DFT results

TaNb7AsP7 [P2] / PBEsol / average DOS within approximately ±0.4 eV of the Fermi level: 0.249 states/eV per atom
V4GaGe [P4/mmm], Sn substituting for Ge, 1 in 4 / PBEsol / average DOS within approximately ±0.4 eV of the Fermi level: 0.773 states/eV per atom
TaWMo2(010) surface [Immm], 9.0 Å film / EAM (force field) / E_surf: 2.3 J/m²
anatase TiO2, substitutional Se impurity at the O site (SeO), 1 in 20 / PBEsol / substitution energy: 5.2 eV
Ruddlesden-Popper Ba2SnO4 / HSE06 / a-axis length: 4.155 angstrom / unit-cell edge length c: 13.26 angstrom / theoretical density: 6.635 g/cm3 / ⟨dNN⟩: 2.229 angstrom / closest atom–atom distance: 2.061 angstrom; vs measured: a = 4.143 Å (neutron powder diffraction); Ba2SnO4 (I4/mmm): density = 6.4 g/cm³ (nanostructure, experimental, nanocrystalline powder, hydrostatic in toluene)
Hf4ZrS5Se5 [Cm], Bi substituting for Se (site 5 of 5), 1 in 10 / r²SCAN+D3(BJ)-ATM+SOC (remark: doubtful: it includes the strain energy of another functional's geometry) / substitution energy: 2.8 eV
Ca2Cu3Zn(10-10) surface [P6_3/mmc], 13.8 Å film / HSE06 / workfunction: 2.6 eV
Sc4Co3Cu [P4/mmm] / PBEsol / a-axis length: 3.074 angstrom / unit-cell edge length c: 12.74 angstrom / theoretical density: 5.795 g/cm3 / ⟨dNN⟩: 2.675 angstrom / mean interatomic distance between cobalt and its 8 nearest neighbouring atoms: 2.667 angstrom
GaB5P6 [Cm], neutral B-on-P antisite defect (BP) (site 2 of 6), 24-atom cell / r2SCAN (remark: doubtful: the result may have an error that comes from the set-up or the analysis) / mean radial displacement of the defect's first coordination shell (positive outward): -0.145 angstrom
Y6Rh5Ga(001) surface [Immm], 21.7 Å film / MACE-MPA-0 (machine-learned potential) / E_surf: 1.1 J/m²
WTiC2 [Pmm2], neutral Ti-on-W antisite, 32-atom cell / BEEF-vdW / average DOS within approximately ±0.4 eV of the Fermi level: 0.736 states/eV per atom
RbO4I [I41/a] / HSE06 (remark: doubtful: two programs disagree under PBEsol) / computed minimum direct band gap: 4.738 eV
InAl4Sb5(100) surface [I-4], 19.7 Å film / r2SCAN (remark: doubtful: it includes the strain energy of another functional's geometry) / E_surf: 1.0 J/m²
Nb4SnC2S [P-6m2], neutral Sn vacancy (VSn), 32-atom cell / r2SCAN / mean radial displacement of the defect's first coordination shell (positive outward): 0.001 angstrom / maximum host-atom displacement: 0.071 angstrom
beta-Li3TaO4 [C2/c], substitutional Se impurity at the O site (SeO) (site 4 of 4), 1 in 16 / B1WC / computed largest spacing between adjacent energy levels near the Fermi level: 3.774 eV / computed HOMO-LUMO gap: 3.774 eV; vs measured: undoped Li3TaO4 (C2/c): smallest direct gap = 4.85 eV (diffuse reflectance)
Nb8Ir [Fmmm], (010) surface, 9.7 Å film / HSE06 (remark: doubtful: it includes the strain energy of another functional's geometry) / E_surf: 2.9 J/m²